DFT results

We ran DFT (r2SCAN) on C-type Y2O3 and found that its a is 10.61 Å. Measurements on it find a = 10.6 Å (bixbyite, phase in directionally solidified NiO-Y2O3 eutectic, X-ray diffraction).
We ran PET-OMAD-S (machine-learned potential) on Ta3Nb3Pt2 in R32 and found that its bulk modulus B0 is 212 GPa.
When W-site Ru in WO3 in P-421m (1 in 8) is calculated with WC (remark: doubtful), the total spin magnetic moment of the cell is 0.445 μ_B and the largest local spin magnetic moment μ_spin is 0.223 μ_B.
We ran HISS on GaAlO3 in Cm and found that its theoretical largest energy gap near the Fermi level is 5.932 eV and its theoretical gap between the highest occupied and lowest unoccupied levels is 5.932 eV. Experimentally, GaAlO3 (alloy, R-3c) has a band gap of 6.45 eV (film, XPS energy-loss onset).
When Ge-site Ir in Hf3Ge2 in P4/mbm (1 in 12) is calculated with DFT (r2SCAN), the average DOS within approximately ±0.4 eV of the Fermi level is 0.628 states/eV per atom.
When Ta4CN in C2/m is calculated with hybrid DFT (HSE06), the average DOS within approximately ±0.2 eV of the Fermi level is 0.333 states/eV per atom.
When As-site Al in PtPd5As in P4/mmm (1 in 4) is calculated with r2SCAN+SOC, the average DOS within approximately ±0.4 eV of the Fermi level is 0.725 states/eV per atom.
When the (010) surface of Rb2PdPtO4 in Amm2 (12.1 Å film) is calculated with DFT (PBEsol), the surface energy σ is 0.2 J/m^2.